DFT results

Sr2Cu3Ga4Ge in P-4m2 by SevenNet-0 (machine-learned potential) → Voigt–Reuss–Hill shear modulus 10.68 GPa, Young's modulus E in the Hill approximation 30.16 GPa, single-crystal elastic constant C11 73.57 GPa, single-crystal elastic constant C12 40.44 GPa, single-crystal elastic constant C13 52.81 GPa, single-crystal elastic constant C33 81.80 GPa
KCaBr3 in R-3, neutral Br vacancy (V_Br), cell size N_atoms = 30 by HSE → calculated widest gap in the density of states around EF 4.022 eV, calculated electronic gap between occupied and empty levels 0.777 eV, net spin magnetization integrated over the cell 1 μ_B, largest local spin magnetic moment μ_spin 0.044 μ_B
KVCl6(110) slab in F-43m, film thickness 13.6 Å by HSE → calculated direct gap Eg,dir 2.017 eV
In5Ga2Sn4 in C2/m, Ge substituting for Sn (8-fold site), 1 in 12 by HSE → electronic density of states near the Fermi level (within about 0.4 eV) 0.409 states/eV per atom
Pd2AgAuZn in Cmcm by HSE → electronic density of states near the Fermi level (within about 0.4 eV) 0.208 states/eV per atom, Voigt–Reuss–Hill shear modulus 44.92 GPa, Young's modulus E in the Hill approximation 121.2 GPa, maximum zone-centre vibrational frequency of the computational cell 215.8 1/cm, ν (Hill average) 0.348, aggregate compressional wave velocity VP 3.955 km s⁻¹
Ca3PdIn3Ge2 in P31m, Al substituting for Ge, 1 in 6 by HSE → electronic density of states near the Fermi level (within about 0.4 eV) 0.315 states/eV per atom
La3Bi2Te in Immm by optPBE-vdW → calculated electronic band gap 0.00 eV
HgZn2SSe2 in I-4m2 by AM05 → incompressibility 60 GPa
K2FeNiCl6 in C2 by GGA-PBEsol (remark: doubtful: the cell and its end members may not have kept one structure) → mixing energy relative to KFeCl3 and KNiCl3 in the C2/m structure -14.84 meV per atom
RhIn2 in Fm-3m, (111) surface, 10.9 Å film by HISS (remark: doubtful) → work function Φ 4.08 eV
Ga4PAs2Sb in Pm, neutral Sb antisite on the As site (Sb_As) (site 1 of 2), cell size N_atoms = 32 by r²SCAN → average outward displacement of the defect's nearest neighbors 0.126 Å, maximum change in position of a host atom 0.140 Å
K3RbAuBr2Cl in Pm by GGA-PBEsol → CBM effective mass 0.69 m₀
BaPdAgSb2 in P4/nmm, neutral Ba vacancy (V_Ba), cell size N_atoms = 30 by GGA-PBEsol → electronic density of states near the Fermi level (within about 0.4 eV) 0.410 states/eV per atom
Tl2MnSnTe4(100) slab in I-42m, film thickness 4.2 Å by GGA-PBEsol (remark: not the ground state) → largest local spin magnetic moment μ_spin 4.276 μ_B
BaSr3O8 in Fmmm by r²SCAN (remark: doubtful) → hole eff. mass (directional harmonic avg.) 1.843 m₀
X2 phase Y2SiO5 by optB88-vdW (remark: doubtful: it includes the strain energy of another functional's geometry) → E_form -3.67 eV per atom; vs experiment: formation enthalpy = -2868 kJ/mol, or -3.716 eV/atom (high-temperature drop solution calorimetry)